Simulation summary

rSCAN predicts that Ba1 Ca1 Si4 [P6/mmm] has a theoretical band gap of 0.00 eV.

LDA (VWN) gives Ni3In2Bi [P6/mmm] (+2.25% biaxial strain in the (0001) plane, other dimensions held) a theoretical band gap of 0.00 eV.

r2SCAN+rVV10 gives Mo1 Se1 Te3 Ti1 [P-6m2] a theoretical band gap of 0.00 eV.

HSE06 predicts that Br5 Cs2 O1 Ta1 [I4mm] (at 3 GPa) has a theoretical band gap of 2.84 eV.

HSE06 predicts that Al1 O6 Sb1 Zn2 [R3] (on the lattice of ScZn2SbO6) has a theoretical band gap of 3.07 eV.

r2SCAN predicts that GdVO4 [I41/amd] (-2.4% uniaxial strain along [001]) has a theoretical band gap of 3.34 eV.

HSE06 gives Co1 Fe2 Ni3 [P2/m] a theoretical band gap of 0.00 eV.

rVV10 predicts that C₂₂H₁₂Se₄ [P-1] has a theoretical band gap of 1.37 eV.

r2SCANh predicts that Hf2 Pb3 S7 [I4/mmm] has a theoretical band gap of 1.52 eV.

N12-SX gives Pb5SnSe6 [P-3m1] a theoretical band gap of 0.67 eV.

r2SCAN0 gives B2 Ba2 Ca1 Se6 [C2/m] a theoretical band gap of 3.51 eV.

LDA gives Cd1 Cu1 Ga1 S3 [Cm] (P1 order with 57% unlike pairs) a theoretical band gap of 0.21 eV.

HSEsol predicts that Cu2 In2 Pd3 [R-3m] (+0.5% biaxial strain in the (0001) plane) has a theoretical band gap of 0.00 eV.

PBEsol predicts that As4 Ga1 In5 Sb2 [Pmm2] has a theoretical band gap of 0.00 eV.

vdW-DF3-opt2 predicts that Ba1 Nb4 O6 [P4/mmm] has a theoretical band gap of 0.00 eV.

TM gives CeSF [P63/mmc] a theoretical band gap of 0.00 eV. In the lab, CeSF (P4/nmm) shows a band gap of 2.08 eV (optical absorption edge).

evGW0@r2SCAN predicts that Cu1 Hf2 In1 O6 [R3] has a theoretical band gap of 2.70 eV.

optB86b-vdW predicts that C₂₂H₂F₁₀O₂S₃ [P-1] has a theoretical band gap of 1.80 eV.

r2SCAN gives Ge4 Pd3 Ru1 [Pm] (+3% biaxial strain in the (001) plane, other dimensions held) a theoretical band gap of 0.00 eV.

LDA predicts that Ba1 Mg1 S2 [Pmmn] has a theoretical band gap of 2.10 eV.

TASK predicts that P1 Sb1 Sr3 [Pmmn] has a theoretical band gap of 1.82 eV.

HSE06 predicts that Ge2 In1 Lu1 O7 [C2/m] (on the lattice of InScGe2O7) (remark: doubtful: a control may not isolate what it is meant to, or may not be quite as described) has a theoretical band gap of 4.79 eV.

HSE06 predicts that GaBN2 [P-4m2] (+2% uniaxial strain along [110], other dimensions held) has a theoretical band gap of 4.33 eV.

evGW0@r2SCAN gives Ca1 H1 Li2 P1 [Cmcm] (on the lattice of Li2SrPH) a theoretical band gap of 2.56 eV.